[GGA-PBE] trigonal NbMoSe2Te2 (space group P3m1) (remark: doubtful: it includes the strain energy of another functional's geometry): E_f = -0.5 eV/atom
[SevenNet-0+D3(BJ) (machine-learned potential)] hexagonal MoCrS4 (molybdenum chromium sulfide) (space group P-6m2), (0001) biaxial strain, ε = +1.2%: lowest q = 0 optical phonon frequency ν_opt (minus sign if imaginary) = 35.14 cm^-1
[r2SCAN meta-GGA] trigonal Nb2CN (space group P3m1): DOS within ~0.2 eV of E_F = 0.651 states/eV per atom
[GGA-PBEsol] tetragonal Sr3Hf2ZrO9 (strontium hafnium zirconium oxide) (space group P4/mmm) (remark: doubtful): hole conductivity effective mass (directional harmonic mean) = 1.222 m_e
[GGA-PBEsol] ilmenite-type lithium niobate, (10-10) biaxial strain, ε = +1.2%: calculated smallest direct gap = 3.919 eV; vs measured: unstrained LiNbO3 (R3c): smallest direct gap = 4.12 eV (optical absorption)
[MACE-MPA-0 (machine-learned potential)] monoclinic ScAlSi2O7 (space group C2) (remark: without LO-TO splitting): highest phonon wavenumber at q = 0 (without LO–TO splitting) = 1053 cm^-1
[GGA-PBE] cubic AuIn intermetallic (space group Pm-3m) (remark: doubtful): mean Fermi velocity ⟨v_F⟩ = 10.05 10⁵ m/s
[GGA-PBE] rhombohedral Tl3BiSe3 (thallium bismuth selenide) (space group R3m): average electron effective mass = 0.42 m_e
[GGA-PBE] CoNiCu (space group I4mm), +1% uniaxial strain along [110]: net magnetization = 0.7 μB/atom
[GGA-PBEsol] ε-ZrH2 (space group I4/mmm): DOS within ~0.2 eV of E_F = 0.192 states/eV per atom, direction-averaged Drude plasma frequency = 3.744 eV, basal-plane Drude plasma energy ħω_p = 3.687 eV, Drude plasma energy ħω_p along the c axis = 3.856 eV, direction-averaged resistivity scaling figure of merit (ρ_0λ) = 19.67 10⁻¹⁶ Ω m², product of resistivity and electron mean free path in the ab plane = 20.30 10⁻¹⁶ Ω m²
[GGA-PBEsol] CdNi2Cl6 (cadmium nickel chloride), two-dimensional (2D) nanosheet, keeping the MnNi2Cl6 lattice: net magnetization = 0.4 μB/atom
[DFT-LDA] tetragonal MgSn3O4 (magnesium tin oxide) (space group P4mm): volume per atom = 17 Å³/atom
[DFT-LDA] CdZn6O7 (space group Imm2), +2.4% biaxial strain in the (010) plane, other dimensions held (remark: doubtful: the gap is so narrow that the bands may be inverted): average electron effective mass = 0.06 m_e
[DFT-LDA] hexagonal scandium nitride (ScN) (space group P63mc), keeping the InN lattice: calculated smallest direct gap = 2.804 eV; vs measured: unstrained ScN (rock-salt, Fm-3m): smallest direct gap = 2.1 eV
[PET-MAD-S 1.6 (machine-learned potential)] GaAl2Br9 (space group P-3m1) (remark: without LO-TO splitting): highest phonon wavenumber at q = 0 (without LO–TO splitting) = 297 cm^-1
[GGA-PBEsol] cubic cadmium selenide (CdSe) (space group Fm-3m), uniaxially strained by +3.6% along [111]: mean Fermi velocity ⟨v_F⟩ = 4.441 10⁵ m/s, strain energy = 5.685 meV per atom, stress along the uniaxial loading direction (positive for tension) = 2.327 GPa